DFT results

We ran PBEsol+D3(BJ) on chalcopyrite MgSiAs2 and found that its average volume per atom is 22.7 A^3/atom.

We ran rVV10 on C18H10Cl2O2S2 (P-1) (at 1.5 GPa) and found that its average volume per atom is 10.2 A^3/atom. In the lab, C18H10Cl2O2S2 (P-1) at ambient pressure shows a volume of 11.20 Å³/atom (130 K, diffraction).

When WZnO2 (No. 166) is calculated with GGA-PBEsol, the calculated bandgap energy is 0.00 eV.

We ran HSE06+D3 on Ti4SnS10 (No. 12) (+1.2% isotropic strain within the (001) plane) and found that its calculated bandgap energy is 0.95 eV.

When Nb3Ir2 (No. 123) (with the lattice vectors of V3Ir2) is calculated with GGA-PBEsol (remark: doubtful), the near-Fermi-level density of states (DOS, window half-width ≈ 0.2 eV) is 0.758 states/eV per atom.

We ran MACE-MPA-0 (machine-learned potential) on Ru3Rh3Al2 (No. 47) and found that its lowest q = 0 optical phonon frequency ν_opt (minus sign if imaginary) is -59.31 1/cm.

When C6H18N8O6S2 (P-1) (-3.6% biaxial strain in the (001) plane) is calculated with rVV10, the average volume per atom is 8.7 A^3/atom. Measurements on unstrained C6H18N8O6S2 (P-1) find a volume of 9.19 Å³/atom (100 K, diffraction).

When TaNb4CrC3 (No. 8) is calculated with SevenNet-0 (machine-learned potential), the K0 is 199 GPa.

When Ti3Pt4Bi4 (No. 121) (+2% isotropic strain within the (100) plane) is calculated with TASK, the calculated bandgap energy is 0.63 eV.

When Sr4Zr3TiO12 (P4/mmm) (at 2 GPa) is calculated with GGA-PBEsol, the calculated minimum vertical band gap is 2.131 eV.

We ran r²SCAN on L10 VPt and found that its Debye temperature ΘD from the average sound velocity is 440.8 K.

When ordered Mg3Pd4Sb0.5As0.5 (No. 10) (-0.5% isotropic strain within the (001) plane) is calculated with r²SCAN, the near-Fermi-level density of states (DOS, window half-width ≈ 0.4 eV) is 0.314 states/eV per atom, the ΔE vs. the undeformed cell is 0.551 meV per atom and the avg. in-plane stress (+ = tension) is -1.096 GPa.